How well do first-principles methods describe NdNiSn (Pnma)?

### Volume
| source | value | notes |
|---|---|---|
| r²SCAN | 21.68 Å³/atom | calculated |
| GGA-PBE | 21.91 Å³/atom | calculated |
| lab | 21.29 Å³/atom | diffraction |